Calculated properties

LaIn2AlSe6 (space group C2/c) | r2SCAN+rVV10 | m*_DOS (electrons) 1.0 m_e | effective density of states in the conduction band at room temperature 2.5e+19 cm⁻³ | CB1–CB2 separation 0.15 eV | hole effective mass mp* 1.0 m_e | hole DOS effective mass 1.6 m_e | effective density of states at the valence band edge at room temperature 5e+19 cm⁻³
SrCu2In4 (space group Pnma) | r²SCAN | resistivity–mean free path product along the worst axis 28.8 ×10⁻¹⁶ Ω m²
Bi2HgSr2 (space group Cmc21, orthorhombic) | r2SCAN+rVV10 | formation energy -0.8 eV/atom
F6SrW (space group P-1, triclinic) | HSE06 | calculated band gap Eg 2.3 eV
CaNiIn4 (space group Cmcm) | r²SCAN | mean atomic volume 22 Å^3/atom [measured: volume = 22.13 Å³/atom (diffraction)]
D022 Pd3V (space group I4/mmm, tetragonal) | r²SCAN | resistivity–mean free path product along the worst axis 22.7 ×10⁻¹⁶ Ω m²
Cs2UBr5F (space group Cm) | r2SCAN+U | Cs 5p orbital occupancy per atom 6.0 | Cs 5p-band center vs. VBM (occupied states) -7.57 eV | U 6d orbital occupancy per atom 1.7 | U 6d-band center vs. VBM (occupied states) -3.03 eV | U 5f orbital occupancy per atom 2.8 | U 5f-band center vs. VBM (occupied states) -0.75 eV
Ba2Ag5Al5 (space group Pmmm) | r²SCAN | bare intraband plasma frequency ħω_p 4.45 eV | smallest principal Drude plasma energy ħω_p 3.42 eV | lowest-energy plasmon 10.66 eV | Q_LSP (−ε′/ε″) at 633 nm 0.29 | solar absorptance of an opaque sample 37 % | luminous transmittance of a 10 nm thick film 24 %
AlAu4Li3 (space group I4/mmm, tetragonal) | r²SCAN | reflectance at 450 nm 78 % | reflectance at 550 nm 79 % | reflectance at 633 nm 80 % | reflectance at 650 nm 80 %
Ce2NpZrN6 (space group P21/c) | r²SCAN | absolute value of the spin moment μS at the Np site (SOC included) 0.96 μ_B
Cr2(NH3)6(NH2)3I3 (space group P63/mmc) | r²SCAN | TCW -303 K
Mg4MnPd5 (space group P4/mmm, tetragonal) | r²SCAN | bulk modulus K 110 GPa
S2Se3SnY6 (space group C2/m, monoclinic) | HSE06 | calculated band gap Eg 0.0 eV
Ni3(PO4)2 (space group P21/c) | r2SCAN+U shifted to the HSE06 gap | long-wavelength limit of the optical refractive index n∞ 1.76 | ε_inf 3.10 | index of refraction at 589 nm 1.78 | long-wavelength refractive-index anisotropy 0.018 | birefringence (λ = 589 nm) 0.021 | νd 47
Hf2RhZr3 (space group Cmmm, orthorhombic) | r²SCAN | bulk modulus K 111 GPa
Ba6In2O (space group Fm-3m, cubic) | r²SCAN | volume dependence of the magnetic moment, ∂ln m/∂ln V 0.86 | bulk modulus 21.3 GPa